Formula  Symmetry  Case  Theory  Remark  Result  experimental value
La2Cu4GeSbP2  I212121  -  vdW-DF3-opt2  -  D(E) averaged from about 0.4 eV below to about 0.4 eV above EF 0.229 states/eV per atom  -
Mg3Au2In  No. 26  neutral V_Au (next to 1 In and 8 Mg), 24-atom cell  r²SCAN  doubtful  D(E) averaged from about 0.4 eV below to about 0.4 eV above EF 0.292 states/eV per atom  -
Y2Ir5P2  P4/mmm  neutral P vacancy, 36-atom cell  HLE17  -  D(E) averaged from about 0.4 eV below to about 0.4 eV above EF 0.530 states/eV per atom  -
SrMg2Pd  No. 63  La_Sr, 1 in 8  HSE  -  D(E) averaged from about 0.4 eV below to about 0.4 eV above EF 0.486 states/eV per atom  -
Zn2Al3  No. 164  Ni_Al (next to 6 Al and 6 Zn), 1 in 21  MS-PBEl  -  D(E) averaged from about 0.4 eV below to about 0.4 eV above EF 0.394 states/eV per atom  -
Y3Cu2Ga7  No. 12  Zn_Ga (7-fold site), 1 in 21  vdW-DF3-opt2  -  D(E) averaged from about 0.4 eV below to about 0.4 eV above EF 0.361 states/eV per atom  -
MgTi2Pt2  No. 127  neutral Mg_Ti, 30-atom cell  HISS  -  D(E) averaged from about 0.4 eV below to about 0.4 eV above EF 0.429 states/eV per atom  -
Zr2Ti2Cr3N7  No. 160  -  OFR2  -  D(E) averaged from about 0.4 eV below to about 0.4 eV above EF 0.297 states/eV per atom; spin polarisation near the Fermi level -20.70 %; maximum local spin moment 2.519 μB  -
ScCu2O4  No. 88  neutral H_i, 28-atom cell  BEEF-vdW  -  D(E) averaged from about 0.4 eV below to about 0.4 eV above EF 0.327 states/eV per atom; spin polarisation near the Fermi level 31.40 %; total spin moment per cell 4.611 μB; maximum local spin moment 0.483 μB  -
Ca2MgPt4Al3  No. 115  neutral V_Pt (site 3 of 3), 40-atom cell  GGA-PBEsol  -  D(E) averaged from about 0.4 eV below to about 0.4 eV above EF 0.423 states/eV per atom  -
TiTa5Al2C4  No. 164  Zr_Ta (site 2 of 3), 1 in 20  r2SCAN-L  -  D(E) averaged from about 0.4 eV below to about 0.4 eV above EF 0.277 states/eV per atom  -
Ba3AlO5  I4/mcm  Y substituting for Ba (10-fold site), 1 in 24  HISS  doubtful: this method may have relaxed the cell to another structure than the given one  D(E) averaged from about 0.4 eV below to about 0.4 eV above EF 0.359 states/eV per atom  -
Y8SnSb3Te4  No. 166  Lu_Y (next to 2 Sb, 1 Sn and 3 Te), 6.25% Lu  GGA-PBEsol  -  D(E) averaged from about 0.4 eV below to about 0.4 eV above EF 0.336 states/eV per atom  -
TaNb2Si6  No. 21  -  HSE  -  D(E) averaged from about 0.4 eV below to about 0.4 eV above EF 0.242 states/eV per atom  -
Sr2Fe3O3Se2  No. 55  -  GGA-PBEsol  -  D(E) averaged from about 0.4 eV below to about 0.4 eV above EF 0.541 states/eV per atom; spin polarisation near the Fermi level -47.06 %; maximum local spin moment 3.117 μB  ordered moment = 3.31 μB (for Fe, 20 K, neutron powder diffraction)
CaSi2  I41/amd  Sr substituting for Ca, 1 in 18  HSE  -  D(E) averaged from about 0.4 eV below to about 0.4 eV above EF 0.235 states/eV per atom  -
Cr3Si-type Mo3Al  -  Zr_Al, 1 in 8  mBEEF  -  D(E) averaged from about 0.4 eV below to about 0.4 eV above EF 0.467 states/eV per atom  -
LaCoGeN  No. 129  neutral V_Co, 32-atom cell  r²SCAN  -  D(E) averaged from about 0.4 eV below to about 0.4 eV above EF 0.469 states/eV per atom  -
La3YGa4  No. 123  neutral Ga_La (8-fold site), 32-atom cell  DFT-LDA  -  D(E) averaged from about 0.4 eV below to about 0.4 eV above EF 0.678 states/eV per atom  -
ZrNbW4  F-43m  Fe substituting for W, 1 in 16  SCAN  -  D(E) averaged from about 0.4 eV below to about 0.4 eV above EF 0.680 states/eV per atom  -
NdRu4Sb12  No. 204  Pd_Ru, 25% Pd  rMS-RPBEl  -  D(E) averaged from about 0.4 eV below to about 0.4 eV above EF 0.370 states/eV per atom; spin polarisation near the Fermi level 36.01 %; total spin moment per cell 3.775 μB; maximum local spin moment 3.189 μB  -
Cu2Sb-type MnAlGe  -  Si_Al, 1 in 8  GGA-PBEsol  -  D(E) averaged from about 0.4 eV below to about 0.4 eV above EF 0.552 states/eV per atom; spin polarisation near the Fermi level -43.31 %; total spin moment per cell 11.6 μB; maximum local spin moment 1.748 μB  -
Hf2TiSe2Te4  -  Br_Te (next to 3 Hf) in a sheet, 1 in 12  r²SCAN  doubtful  D(E) averaged from about 0.4 eV below to about 0.4 eV above EF 0.333 states/eV per atom  -
MoRh3Al2  No. 123  -  GGA-PBEsol  -  D(E) averaged from about 0.4 eV below to about 0.4 eV above EF 0.428 states/eV per atom; isotropic shear modulus μ (Hill approximation) 135.1 GPa; VRH-averaged elastic modulus E 341.2 GPa; C11 437.8 GPa; C12 115.6 GPa; C13 174.6 GPa  -